First-principles data

rhombohedral Nb2Ca3O8 (No. 166) by HSE06 => calculated minimum direct band gap 5.827 eV
Ru, biaxial ε_∥ = -0.8%, (0001) plane by LDA => calculated VBM–CBM gap 0.00 eV [lab value: unstrained Ru (hexagonal, P63/mmc): band gap = 0 eV (a metal, no gap)]
C28H30O2S2 (P-1), at 3 GPa by rVV10 (remark: doubtful: the cell isn't fully relaxed) => volume per atom 8.0 Å³ per atom [lab value: C28H30O2S2 (P-1) at ambient pressure: volume = 9.95 Å³/atom (293 K, diffraction)]
trigonal SnSb2O6 (No. 162) by PBEsol => static dielectric constant ε_0 24.0